DFT results

[r2SCAN+rVV10] (0001)-oriented AuCs2 surface (P63/mmc, hexagonal): E_vac − EF = 2.33 eV
[DFT-r2SCAN] ZrAgKSeS2 (P21/m, monoclinic): B0 = 35 GPa
[HSEsol] LiMgOF (P4/mmm): cell volume per atom = 8.6 A^3/atom
[DFT-HSE06] Ni5Sb4O15 (P3c1, trigonal): computed min. direct gap = 2.15 eV, crystallographic density Dx = 6.70 g/cc, energy above the convex hull of competing phases = 50 meV per atom
[r2SCAN+rVV10] Nb2Se3 (P63/mmc, hexagonal): cell volume per atom = 20.2 A^3/atom [measured: Nb2Se3 (P21/m): volume = 20.02 Å³/atom (diffraction)]
[DFT-r2SCAN] Al3Zr2Si (P63/mmc, hexagonal): ΔHf = -0.54 eV/atom
[r2SCAN+rVV10] Hf4Lu2SrS12 (C2/m, monoclinic): ΔHf = -2.02 eV/atom
[r2SCAN+rVV10] ordered Ga0.8Al0.2N (Cmc21, orthorhombic): ΔHf = -0.90 eV/atom
[DFT-r2SCAN] WMnN2 (P63/mmc, hexagonal): largest atomic magnetic moment = 3.99 μB, net magnetization = 0.00 T, min(E_non-FM) − EFM = -151 meV per magnetic atom
[DFT-r2SCAN] Ti4C3As2 (R-3m, rhombohedral): magnetic moment per atom = 0.00 μB per atom
[DFT-r2SCAN] ordered Cs0.5K0.5Si (P23, cubic): crystallographic density Dx = 2.67 g/cc, energy above the convex hull of competing phases = 15 meV per atom, cohesive energy = 2.86 eV/atom
[DFT-r2SCAN] Pt6PdNi3B (Cmcm, orthorhombic): largest atomic magnetic moment = 1.05 μB, net magnetization = 0.33 T, magnitude of the spin polarisation of the Fermi-level density of states = 41 %, min(E_non-FM) − EFM = 10 meV per magnetic atom
[DFT-r2SCAN] (010)-oriented Hg2Ag2Pd5Y surface (Cmmm, orthorhombic): surface energy = 0.70 J m-2
[r2SCAN+rVV10] Cd3TeSe2 (I-4m2, tetragonal): computed band gap = 0.91 eV
[band alignment in G0W0 (on r2SCAN's bands)] (001)-oriented Ga2Ba6TeO12 surface (Fmmm, orthorhombic): G₀W₀ ionization energy (IE) of the lowest-energy facet = 4.51 eV, EA (G0W0) = 0.04 eV
[DFT-r2SCAN] ZnMg2O3 (Cmcm, orthorhombic): CB to CB+1 separation ΔE at the CBM k-point = 2.65 eV, closest approach in energy of the top valence band to the next lower band around the VBM = 0.00 eV, smallest principal effective mass of holes = 0.57 mₑ, magnitude of the exchange splitting of the valence band edge = 0.00 eV, energy separation to the next band at the valence band maximum = 0.02 eV
[DFT-HSE06] Pb2Ba2As2O (R-3m, rhombohedral): computed band gap = 1.01 eV
[DFT-r2SCAN] Co4ThCsGe2P2 (P4/mmm, tetragonal) (remark: the magnetic order is undecided): largest atomic magnetic moment = 1.11 μB, net magnetization = 0.28 T, magnitude of the spin polarisation of the Fermi-level density of states = 45 %, min(E_non-FM) − EFM = 0.0 meV per magnetic atom
[DFT-r2SCAN] Al4Be4CaSrN8 (P4/m, tetragonal): magnetic moment per atom = 0.00 μB per atom
[DFT-r2SCAN] fergusonite LuNbO4 (C2/c): crystallographic density Dx = 7.75 g/cc, energy above the convex hull of competing phases = -105 meV per atom, cohesive energy = 7.11 eV/atom
[DFT-r2SCAN] K24Cs5 (I-43m, cubic): crystallographic density Dx = 1.09 g/cc, energy above the convex hull of competing phases = 6 meV per atom, cohesive energy = 0.82 eV/atom, DOS at the Fermi level = 0.81 per eV per atom
[LDA against the same mixture relaxed again] Co3ErSi2 (Imma, orthorhombic), compare: mixture: LDA energy relative to the mixture of competing phases = -63 meV per atom
[DFT-r2SCAN] V4MgLi2B10F2 (R-3m, rhombohedral): crystallographic density Dx = 3.51 g/cc, energy above the convex hull of competing phases = 85 meV per atom, cohesive energy = 5.70 eV/atom, DOS at the Fermi level = 0.31 per eV per atom
[r2SCAN+rVV10] N2O7S3F6 (P1, triclinic): ΔHf = -1.38 eV/atom
[DFT-r2SCAN] L12 Fe3Ga (Pm-3m), interstitial H: change in total magnetization of the cell upon insertion of one H atom = 0.01 μB, net magnetic moment reduction caused by one added H atom = -0.01 μB
[DFT-r2SCAN] IrNi4La (Cmmm, orthorhombic): shear modulus = 70 GPa, Young's modulus E = 183 GPa
[DFT-r2SCAN] Cu4Ca3SrN4 (Imm2, orthorhombic): magnetic moment per atom = 0.00 μB per atom
[DFT-r2SCAN] (100)-oriented SnAuLa surface (F-43m, cubic): surface energy = 0.92 J m-2
[the study of doping limits (r2SCAN, against HSE06's band edges)] ordered Mg0.25Zn0.75O (Cm, monoclinic): n-type doping limit below the conduction band minimum = -1.53 eV, p-type doping limit above the VBM = 0.24 eV
[DFT-r2SCAN] Sr15Ti16SnO48 (I4mm): ΔHf = -3.39 eV/atom
[DFT-PBEsol] C49 TiSi2 (Cmcm), (130) surface: surface energy = 1.94 J m-2
[DFT-r2SCAN] PtSc2Ge6 (Cmmm, orthorhombic): cell volume per atom = 18.2 A^3/atom